First-principles data

When NiFe in R-3m, rhombohedral (under biaxial strain of +1% in the (0001) plane) is calculated with EAM (force field), the energy relative to the unstrained structure is 2.253 meV/atom and the average in-plane normal stress (+ tensile, − compressive) is 3.120 GPa.

We ran MACE-MPA-0 (machine-learned potential) on CoNi3B2 in C2, monoclinic and found that its lowest optical-branch frequency at the BZ center (negative for an imaginary mode) is 123.4 cm⁻¹.

We ran PET-OMat-S (machine-learned potential) on ScGe3B3 in R3m, rhombohedral (remark: without LO-TO splitting) and found that its highest phonon wavenumber at q = 0 (without LO–TO splitting) is 978 cm⁻¹.

We ran HSE06@PBE on Mo2S3Se in P3m1, trigonal (uniaxially strained by +0.5% along [11-20]) and found that its calculated lowest direct bandgap is 1.923 eV.

We ran PBE on NbW2 in I4/mmm, tetragonal (under biaxial strain of +0.8% in the (001) plane) and found that its average DOS within approximately ±0.2 eV of the Fermi level is 0.418 states/eV per atom, its energy relative to the unstrained structure is 2.735 meV/atom and its average in-plane normal stress (+ tensile, − compressive) is 3.547 GPa.

We ran LDA on Hf2CSn MAX phase in P63/mmc and found that its average volume per atom is 16.6 Å^3/atom.

We ran HSE06@PBE on Sn2S3Se in Cm, monoclinic (under an applied pressure of 3 GPa) and found that its calculated lowest direct bandgap is 1.500 eV.

When a nanosheet of indium monosulfide (in-plane uniaxial ε = +3.2%, ⊥ shortest lattice translation) is calculated with PET-MAD-S 1.6 (machine-learned potential), the energy relative to the unstrained structure is 5.682 meV/atom and the uniaxial membrane stress (negative in compression) is 1.713 N/m.

When ilmenite sodium antimonate is calculated with MACE-MPA-0 (machine-learned potential), the average volume per atom is 13.4 Å^3/atom. In the lab, it shows a volume of 12.92 Å³/atom (diffraction).

We ran PET-MAD-S 1.6 (machine-learned potential) on NiCu2 in I4/mmm, tetragonal (+1.6% biaxial strain in (001), no Poisson relaxation) (remark: without LO-TO splitting) and found that its highest phonon wavenumber at q = 0 (without LO–TO splitting) is 235 cm⁻¹.

We ran PBEsol on Sc2AlGaO6 in R3, rhombohedral and found that its formation energy from the elements is -3.05 eV atom⁻¹.

We ran r2SCAN on SrCaRu2O6 in I-42m, tetragonal (uniaxially strained by -1% along [100]) and found that its average volume per atom is 11.8 Å^3/atom.